Computed values

We ran RPBE on La3AlO6 (Cmc2_1) (remark: doubtful) and found that its hole eff. mass (directional harmonic avg.) is 2.774 mₑ.
When Rb2NiO2 (I4/mmm) is calculated with DFT-PBE, the shear modulus (VRH average) is 11.61 GPa, the Hill-averaged Young's modulus is 29.97 GPa, the elastic modulus C11 is 34.33 GPa, the elastic modulus C12 is 14.54 GPa, the elastic modulus C13 is 15.98 GPa and the elastic modulus C33 is 59.98 GPa.
We ran PBEsol+D3(BJ) on the CuPt-ordered InGaP2(11-20) surface (8.1 Å thin film) (remark: doubtful: it includes the strain energy of another functional's geometry) and found that its γ_surf is 0.95 J/m².
We ran DFT-PBE on a germanium atom occupying an aluminum lattice site (Ge_Al) in Heusler VMn2Al (Fm-3m) (substituted fraction x = 1/8) (remark: doubtful) and found that its N(E) within ~0.4 eV of E_F is 0.685 states/eV per atom, its spin polarization near the Fermi level is -81.46 %, its total spin magnetic moment of the cell is 14.95 μ_B and its maximum spin magnetic moment on a single atom is 1.357 μ_B.
We ran DFT-r2SCAN on ThCr2Si2 (I4/mmm) and found that its N(E) within ~0.4 eV of E_F is 0.431 states/eV per atom and its maximum spin magnetic moment on a single atom is 2.733 μ_B. When ThCr2Si2 (I4/mmm) is measured, the ordered moment is 1.2 μB (for Cr, give or take 0.15, at 1.5 K, by neutron diffraction, on a powder).
We ran DFT-PBE on the IrCo2(11-20) surface (P-3m1) (5.3 Å thin film) and found that its N(E) within ~0.2 eV of E_F is 1.374 states/eV per atom, its spin polarization near the Fermi level is -29.33 % and its maximum spin magnetic moment on a single atom is 1.907 μ_B.
We ran DFT-PBEsol on the FeB-type zirconium monogermanide(100) surface (14.0 Å thin film) and found that its computed band gap is 0.00 eV. Experimentally, bulk ZrGe (Pnma) has a band gap of 0 eV (metallic, no gap).
When tetragonal molybdenum dioxide is calculated with DFT-PBEsol, the total magnetic moment per atom is 0.62 μB/atom.
When a sheet of HfPt3S3Te2Se3 is calculated with WC (remark: doubtful: it includes the strain energy of another functional's geometry), the mixing enthalpy ΔH_mix with respect to HfPt3S3Se5 and HfPt3S3Te5 in the same 2D structure is 4.790 meV/atom.
We ran DFT-HSE06 on Sn5Si3 (P-43m) and found that its computed band gap is 0.40 eV.
When the SnGe3(11-20) surface (P3m1) (slab thickness 6.3 Å, H-passivated) is calculated with DFT (LDA), the electron affinity χ is 3.20 eV.
When the HgZrS3(11-20) surface (R-3c) (6.6 Å thin film) is calculated with WC (remark: doubtful: it includes the strain energy of another functional's geometry), the γ_surf is 0.51 J/m².